{"compound": "VFe", "system": "(110) film, about 10 Å thick, with Ti for the outermost V", "method": "GGA-PBE", "theoretical band gap [eV]": 0.00}
{"compound": "orthorhombic PtSi", "space_group": "Pnma", "system": "(001) surface, 11.8 Å film", "method": "PET-OMat-S (machine-learned potential)", "surface energy [J/m2]": 1.38}
{"compound": "MnP-type nickel monosilicide", "system": "(100) facet, 7.7 Å slab", "method": "SevenNet-0 (machine-learned potential)", "surface energy [J/m2]": 1.70}
{"compound": "Ag2S (silver(I) sulfide)", "space_group": "Cmcm", "system": "substitutional I impurity at the S site, sublattice concentration 1/8", "method": "SCAN", "remark": "doubtful: it includes the strain energy of another functional's geometry", "substitution energy [eV]": 1.34}
{"compound": "ZrPtSe3Te", "space_group": "P3m1", "system": "neutral Se-on-Pt antisite, 24-atom cell", "method": "r²SCAN+D3(BJ)", "remark": "doubtful: the average over energy may be far from the value at the Fermi level itself, and can even change the other way", "density of states within about 0.4 eV of the Fermi level [states/eV per atom]": 0.204}
{"compound": "BCT-zinc(II) oxide", "system": "(110) facet, 5.9 Å slab", "method": "HSE06@PBE", "theoretical band gap [eV]": 3.25, "measured": "bulk ZnO (P63mc): band gap = 3.2 eV (300 K)"}
{"compound": "barringerite (diiron phosphide)", "system": "neutral vacant P site (site 1 of 2), 27-site supercell", "method": "GGA-PBEsol", "net spin moment of the cell [μB]": 27.8, "largest spin moment on one atom [μB]": 2.343}
{"compound": "Ge3STe2", "space_group": "Cm", "system": "neutral S-on-Ge antisite defect (site 3 of 3), 24-site supercell", "method": "GGA-PBEsol", "mean outward shift of the defect site's first shell of neighbours [Å]": 0.053, "largest shift of a host atom [Å]": 0.229}
{"compound": "Pd4Y3", "space_group": "R-3", "system": "neutral N interstitial, 28-atom host supercell, Y-rich regime", "method": "DFT-LDA", "remark": "doubtful: it includes the strain energy of another functional's geometry", "formation energy [eV]": -1.19}
{"compound": "α-gallia", "space_group": "R-3c", "system": "(0001) facet, 9.0 Å slab", "method": "HSE06@PBE", "electron affinity [eV]": 3.64, "measured": "Ga2O3 (β): electron affinity = 4 eV (bulk)"}
{"compound": "Ga2CO", "space_group": "P3m1", "system": "neutral Li interstitial, 36-atom cell", "method": "PBE+D3(BJ)", "density of states within about 0.4 eV of the Fermi level [states/eV per atom]": 0.095}
{"compound": "InN (indium(III) nitride)", "space_group": "F-43m", "system": "(110) facet, 8.9 Å slab", "method": "TPSS", "electron affinity [eV]": 4.61, "measured": "InN (P63mc): electron affinity = 5.8 eV (approximate)"}
{"compound": "Nb3O8Ta", "space_group": "Cmmm", "system": "(010) facet, 3.5 Å slab", "method": "r²SCAN", "surface energy [J/m2]": 1.36}
{"compound": "Hf4IrSi8Ti3", "space_group": "Pm", "method": "r²SCAN", "lattice constant a [Å]": 6.561, "lattice constant b [Å]": 3.757, "lattice constant c [Å]": 10.17, "density [g/cm³]": 8.445, "mean distance to the nearest neighbour [Å]": 2.519, "β of the conventional cell [°]": 91.02}
{"compound": "TaN (tantalum mononitride)", "space_group": "I41md", "method": "r²SCAN", "volume [Å³/atom]": 10.8, "measured": "TaN (P6/mmm): volume = 11.28 Å³/atom (diffraction)"}
{"compound": "CoNiSi4", "space_group": "P4/mmm", "system": "(101) facet, 12.4 Å slab", "method": "DFT-LDA", "work function [eV]": 5.04}
{"compound": "Al12Ta", "system": "slab model of the (001) surface, thickness ≈ 8 Å", "method": "HSE", "theoretical band gap [eV]": 0.00}
{"compound": "Fe3Ni2", "space_group": "I4/mmm", "system": "(110) facet, 7.1 Å slab", "method": "GGA-PBE", "net magnetic moment [μB/atom]": 1.94}
{"compound": "As2S6TiTl2", "space_group": "P-3", "system": "(10-10) facet, 11.4 Å slab", "method": "r²SCAN", "ionization energy [eV]": 5.14}
{"compound": "CN2Ti3", "space_group": "P21/m", "system": "substitutional B impurity at the N site (site 1 of 2), x_B = 25%", "method": "WC", "density of states within about 0.4 eV of the Fermi level [states/eV per atom]": 0.292}
{"compound": "FeNi", "space_group": "Fmmm", "system": "neutral vacant Ni site (next to 6 Fe and 6 Ni), 32-site supercell", "method": "GGA-PBEsol", "density of states within about 0.4 eV of the Fermi level [states/eV per atom]": 1.014, "spin polarisation near the Fermi level [%]": -33.12, "net spin moment of the cell [μB]": 49.86, "largest spin moment on one atom [μB]": 2.661}
{"compound": "CaCuP", "space_group": "P63/mmc", "system": "(11-20) surface, 8.0 Å film", "method": "GGA-PBEsol", "surface energy [J/m2]": 1.24}
{"compound": "GeSb2Se4", "space_group": "R-3m", "system": "neutral Ge-on-Se antisite defect (next to 3 Ge and 3 Se), 28-site supercell", "method": "GGA-PBEsol", "density of states within about 0.4 eV of the Fermi level [states/eV per atom]": 0.374}
{"compound": "C (carbon)", "space_group": "Ia-3", "method": "HSE06@PBE", "theoretical widest gap near the Fermi level [eV]": 3.473, "theoretical gap between filled and empty levels [eV]": 3.473, "measured": "C (diamond, Fd-3m): band gap = 5.5 eV (300 K)"}
{"compound": "Ge3Se4Sn", "space_group": "P21/m", "system": "free-standing 2D crystal, 1-layer", "method": "HSE", "remark": "doubtful", "electron affinity [eV]": 3.12}
{"compound": "GdCl3 (gadolinium(III) chloride)", "space_group": "P63/m", "system": "(0001) facet, 6.1 Å slab", "method": "r²SCAN", "remark": "doubtful: it includes the strain energy of another functional's geometry", "surface energy [J/m2]": 0.43}
{"compound": "NiRuSi4", "space_group": "P4/mmm", "method": "GGA-PBE", "energy of mixing from NiSi2 and RuSi2 in the Fm-3m structure [meV/atom]": -57.32}
{"compound": "Al3CoCuIr", "space_group": "P4mm", "system": "neutral vacant Cu site, 24-site supercell", "method": "DFT-LDA", "remark": "doubtful", "net spin moment of the cell [μB]": 0.010}
{"compound": "Cd3MgO6Zn2", "space_group": "Cm", "method": "GGA-PBEsol", "formation energy [eV/atom]": -1.46}
{"compound": "GeSi3", "space_group": "P2/m", "system": "(100) facet, film thickness: 19.2 Å, termination: H", "method": "optB88-vdW", "remark": "doubtful: it includes the strain energy of another functional's geometry", "surface energy relative to the bulk and H2 molecules [J/m²]": 0.351}
{"compound": "scheelite-type lead(II) tungstate", "space_group": "I41/a", "system": "(001) facet, 11.9 Å slab", "method": "DFT-LDA", "electron affinity [eV]": 4.53}
{"compound": "GaSb (gallium(III) antimonide)", "system": "(110) facet, 17.3 Å slab", "method": "PBE+D3(BJ)", "remark": "doubtful: it includes the strain energy of another functional's geometry", "surface energy [J/m2]": 0.68}